HSE06 predicts that SrGe(BO3)2 (space group R-3) has a 300 K lattice thermal conductivity (LTC) along a from the Peierls–Boltzmann equation using HSE06 of 11.09 W/(m K), a b-axis lattice thermal conductivity at 300 K (HSE06, phonon BTE) of 11.09 W/(m K), a κ$_L$,c (300 K, BTE, HSE06) of 6.43 W/(m K), a Λ at κ$_{cum}$/κ$_L$ = 0.5 (HSE06 phonon BTE, 300 K) of 45.7 nm, a mean phonon thermal conductivity κ$_{ph}$ at 300 K for isotopically pure material (Boltzmann transport, HSE06) of 9.67 W/(m K) and a fractional four-phonon scattering rate Γ$_4$/Γ$_{tot}$ of heat-carrying phonons at 300 K from the HSE06 Boltzmann transport equation (BTE) of 5.3 %.
phonons at Γ and the response to a field (r2SCAN+rVV10) gives Ag1 Hf1 Rb1 Te3 (space group P2$_1$/m) an ε$_{static}$ as supplied to AMSET of 16.4 and an effective polar phonon frequency in energy units of 16 meV.
r2SCAN with independent particles and HSE06's gap, where absorption reaches 1 per μm gives thortveitite-type In$_2$Si$_2$O$_7$ (remark: by direct transitions alone, 0.21 eV above the indirect gap) an absorption onset (α = 1 μm⁻¹) of 4.93 eV.
r²SCAN gives Cd1 Mg2 O3 (space group Immm) an average volume per atom of 10.7 Å^3/atom.
r2SCAN+rVV10 predicts that Se4 Sn1 Te1 Tl2 (space group I4/mcm) has a volumetric mass density of 7.04 g/cm³, a signed distance to the hull of all other phases (positive above) of -3 meV atom⁻¹ and an atomization energy per atom of 3.05 eV/atom.
strained cells' levels (r2SCAN, without spin-orbit coupling) predicts that Cd1 Mg2 Se3 (space group Cc) has a deformation potential Ξ of the conduction band of 3.1 eV.
r2SCAN+rVV10 predicts that Ca4 La1 Te5 (space group I4/mmm) has an average volume per atom of 32.4 Å^3/atom.
r²SCAN gives Gd1 Sn6 V6 (space group P6/mmm) a volumetric mass density of 7.83 g/cm³, a signed distance to the hull of all other phases (positive above) of -14 meV atom⁻¹, an atomization energy per atom of 4.25 eV/atom and a density of states at the Fermi level of 0.45 per eV per atom.
r2SCAN+D4 gives Al1 Ge1 Se3 (space group P-31m) a bulk modulus B$_0$ of 34 GPa.
PBEsol+DMFT at 600 K with no U on the anions predicts that Co(NO3)2·2H2O (space group P21/c) has a DMFT absorption onset (α = 5 μm⁻¹) in the insulating state of 3.2 eV, a DMFT absorption coefficient at 633 nm of 0.0 per μm, a reflectivity at 633 nm (DMFT) of 8 %, a theoretical paramagnetic bandgap E$_g$ in the dynamical mean-field theory optics calculation of 2.6 eV and a solar absorptance α$_s$ of a 200 nm thick film (DMFT) of 5.2 %.
r²SCAN predicts that O7 Si2 Sr1 Zr1 (space group P2$_1$/c) has an average volume per atom of 13.4 Å^3/atom. Measurements on it find a volume of 13.28 Å³/atom (295 K, diffraction).
PBEsol predicts that N6 Ta5 (space group P6$_3$/mcm) has a total magnetic moment per atom of 0.00 Bohr magnetons per atom.
r²SCAN gives Nb1 O6 Sr2 Tm1 (space group Imm2) an average volume per atom of 14.2 Å^3/atom.
r²SCAN predicts that elpasolite Cs$_2$KInF$_6$ (space group Fm-3m) has an average volume per atom of 19.8 Å^3/atom.
r2SCAN+rVV10 gives Gd2 Se5 Sn1 (space group Pbam) a theoretical electronic band gap of 0.00 eV. Experiment gives Gd2 Se5 Sn1 (phase not stated) an optical gap of 1.7 eV.
HSE06 predicts that monoclinic Bi$_2$Te$_3$O$_8$(TeO$_3$) has a theoretical direct band gap of 4.11 eV and a bandgap calculated with spin–orbit coupling (SOC) of 3.83 eV.
r²SCAN predicts that Mn2Ni5Ge (space group Pbam) has a modulus of elasticity in shear of 80 GPa and an elastic modulus of 208 GPa.
HSE06 gives Mg4 S1 Se2 Te1 (space group Pmn2$_1$) a theoretical electronic band gap of 3.62 eV.
r²SCAN gives the (212) surface of Al3 Ru1 (space group P4$_2$/mnm) (remark: may be polar) a γ$_{surf}$ of 1.83 J/m^2.
r²SCAN predicts that Ca3 Gd1 Te4 (space group R-3m) has a volumetric mass density of 5.16 g/cm³, a signed distance to the hull of all other phases (positive above) of 26 meV atom⁻¹, an atomization energy per atom of 4.24 eV/atom and a density of states at the Fermi level of 0.26 per eV per atom.
Ziman's formula (on r2SCAN's electron-phonon coupling, with PBEsol's spin-orbit correction) predicts that Ni6 Ta1 Zr1 (space group P-6m2) has a temperature coefficient of the phonon-limited resistivity at 300 K (r2SCAN, with any spin-orbit correction) of 0.371 % per K.
r²SCAN gives Mg3 Mn1 Te4 (space group Pmm2) (temperature: 300) a fractional four-phonon contribution to the inverse lifetime of heat-carrying phonons at 300 K from Boltzmann transport theory at the r2SCAN level of 19.1 %, a phonon mean free path at which the normalized cumulative κ$_L$ reaches 0.5 (BTE with r2SCAN, T = 300 K) of 191.6 nm and an increase in κ$_L$ from natural abundance to isotopically pure at 300 K in r2SCAN of 3.48 %.
HSE06 predicts that Mg1 Se3 Zn2 (space group Cmc2$_1$) has a theoretical electronic band gap of 2.82 eV.
r²SCAN gives the (21-31) surface of Al1 O6 Y3 (space group R-3) a valence band maximum below the vacuum level of 5.41 eV.